Calculated properties

DFT-PBEsol run on TaHfB₃ [Cmcm] finished: mean atomic volume = 11.6 Å3/atom
r2SCAN+rVV10 run on CuYPbS₃ [Cmcm] finished: mean atomic volume = 21.3 Å3/atom
DFT-r2SCAN run on Mg2HgGa [Fm-3m] finished: mean atomic volume = 19.6 Å3/atom
DFT-r2SCAN run on PdMgCa [Pnma] finished: mean atomic volume = 22.4 Å3/atom
DFT-r2SCAN run on Zr₂LiN₃ [C2/m] finished: mean atomic volume = 11.7 Å3/atom
DFT-r2SCAN run on BaBe₂P₂O₈ [P3̄] finished: mean atomic volume = 12.7 Å3/atom
r2SCAN+rVV10 run on Ta₂Te [P4/nmm] finished: mean atomic volume = 21.5 Å3/atom
r2SCAN+rVV10 run on Ag₂Sr₃ [R3̄] finished: mean atomic volume = 34.9 Å3/atom; vs measured: volume = 35.54 Å³/atom (diffraction)
DFT-r2SCAN run on fluorite-type lutetium dihydride finished: mean atomic volume = 10.4 Å3/atom; vs measured: volume = 10.62 Å³/atom (diffraction)
r2SCAN+rVV10 run on rhombohedral antimony telluride [R3̄m] finished: mean atomic volume = 32.8 Å3/atom; vs measured: volume = 31.97 Å³/atom (302 K, diffraction)
r2SCAN+rVV10 run on SnZnK₂ [Cmcm] finished: mean atomic volume = 34.6 Å3/atom
r2SCAN+rVV10 run on Zn₂P₂S₆ (zinc phosphorus trisulfide) [P1̄], without spin polarization finished: mean atomic volume = 21.3 Å3/atom
DFT-PBEsol run on Pt₃C₂O₂ [P3̄1m] finished: mean atomic volume = 16.2 Å3/atom
r2SCAN+rVV10 run on NaTlBa2Te4 [I-42m] finished: mean atomic volume = 34.6 Å3/atom
DFT-r2SCAN run on rhombohedral calcium uranate finished: mean atomic volume = 12.7 Å3/atom
DFT-r2SCAN run on Sn₂InCsTe₆ [P1] finished: mean atomic volume = 41.3 Å3/atom
DFT-r2SCAN run on Co₂YB₂C [I4/mmm] finished: mean atomic volume = 10.7 Å3/atom
DFT-r2SCAN run on TiO₂ (titanium dioxide) [Pnma] finished: mean atomic volume = 16.4 Å3/atom; vs measured: TiO2 (P42/mnm): volume = 10.40 Å³/atom (diffraction)
DFT-r2SCAN run on Cr₂SrRb₂O₈ [R3̄m] finished: mean atomic volume = 15.9 Å3/atom
DFT-r2SCAN run on GaMg₂CaN₃ [Imm2] finished: mean atomic volume = 13.5 Å3/atom
DFT-HSE06 run on wurtzite zinc selenide finished: mean atomic volume = 23.2 Å3/atom; vs measured: volume = 22.39 Å³/atom (diffraction)
DFT-r2SCAN run on ScSe (scandium monoselenide) [P6̄m2] finished: mean atomic volume = 20.7 Å3/atom; vs measured: ScSe (Fm-3m): volume = 20.09 Å³/atom (diffraction)
DFT-r2SCAN run on Pd₂Li₄SiAs [P4̄m2] finished: mean atomic volume = 13.4 Å3/atom
DFT-r2SCAN run on Al₂CuMn [P4/mmm] finished: mean atomic volume = 13.3 Å3/atom